Zr2S (P6_3/mmc), P = 5 GPa
functional: OFR2
electronic DOS in a window of about ±0.2 eV centered on the Fermi energy: 0.415 states/eV per atom

Zr2Ta3Cr (R-3m), under uniaxial strain of +1.2% in the [1-100] direction
functional: PET-OMAD-S (machine-learned potential)
strain energy: 0.771 meV/atom
uniaxial stress (tension positive): 1.115 GPa

Ta2W3N5 (Amm2), biaxially strained by -1% in the (001) plane
functional: PET-OMat-S (machine-learned potential)
volume: 10 Å^3/atom

Pb3Sn2Se2Te3 (C2/m)
functional: HISS
remark: doubtful
conduction-band effective mass: 0.14 mₑ

iron platinum (Pm-3m)
functional: DFT (PBEsol)
remark: not the ground state
magnetization M: 1.7 Bohr magnetons per atom
experiment: FePt (P4/mmm): saturation moment per atom 1.7 μB (magnetization)

C16H8O3 (P2_12_12_1)
functional: HSE06+D3(BJ)
computed E_g: 3.8 eV

Ca2MgAu4Ga3 (P-4m2)
functional: DFT (PBEsol)
electronic DOS in a window of about ±0.2 eV centered on the Fermi energy: 0.442 states/eV per atom

Ca2ScAgS4 (P2/m), under uniaxial strain of -1.2% in the [100] direction
functional: HSE06 hybrid DFT
maximum first-shell Ca–neighbour separation r_max: 2.899 Å
average lateral strain: 0.334 %